Simulation summary

formula  space group  functional  volume per atom [Å³ per atom]  measured
AlCuRh2  Fm-3m, #225  r2SCAN  13.0  -
GaTi4SiC2  P-6m2, #187  r2SCAN  13.2  -
Ac2GeMoO8  I-4, #82  r2SCAN  14.7  -
CrTi2V3P6O24  P1, #1  r2SCAN+U  11.9  -
YAu2Ga3  C2/m  r2SCAN  19.2  -
Ca4PdIn  C2/c  r2SCAN  30.5  -
La3Pt2Cu2Ge4  Immm  r2SCAN  20.8  -
C10H6F2N4  P-1, #2  r2SCAN+rVV10  9.9  volume 10.78 Å³/atom (293 K, diffraction)
CuPb2Cs3Cl9  P-3m1, #164  r2SCAN+rVV10  30.4  -
Bi4Sr2Sb  Fmmm, #69  r2SCAN+rVV10  33.9  -
AlIrCaSi2  I-4m2, #119  r2SCAN  16.8  -
Al2RbCsAs2O7  Imm2, #44  r2SCAN  18.3  -